Na3AgS2 in Ibam, +0.5% equibiaxial strain in (001) by PBEsol (remark: without LO-TO splitting) => highest-frequency Γ mode without LO–TO splitting 318 cm^-1
rock-salt LiBr by PET-OMAD-S (machine-learned potential) => mean atomic volume 19.8 Å³/atom [experimental value: volume = 20.81 Å³/atom (diffraction)]
NaGe2 in P-3m1 by PBEsol => ΘD (elastic) 238.9 K
diamond (C), +1.2% equibiaxial strain in (001) by PET-MAD-S 1.6 (machine-learned potential) => mean atomic volume 5.7 Å³/atom [experimental value: unstrained C (Fd-3m): volume = 5.67 Å³/atom (303 K, diffraction)]
ordered Sn0.5Si0.5O2 in Cmmm by PBEsol => longest O bond length in the first coordination shell 2.287 Å
Mg2TiSiO6 in R3, +1.6% biaxial strain in the (10-10) plane, other dimensions held by r2SCAN => me* 2.32 m_e
W2MoSi6 in C2/m, -0.5% equibiaxial strain in (001) by MACE-MPA-0 (machine-learned potential) => mean atomic volume 13.4 Å³/atom
ordered In0.25Ga0.75P0.25As0.75 in Pmm2 by PBE => mean atomic volume 24.4 Å³/atom
In2CS in R3m by HSE06+D3(BJ) => computed lowest direct bandgap 0.410 eV
Ba2MnHgS4 in P4/mmm, applied [100]–[001] shear of +1.5% by PBE => magnetic moment 0.53 Bohr magnetons per atom
LaYAl2O6 in I-42m by PBEsol => formation energy -3.37 eV per atom
rutile WO2 by LDA => C33 560.7 GPa, C44 158.0 GPa, Poisson's ratio (Voigt–Reuss–Hill average) 0.293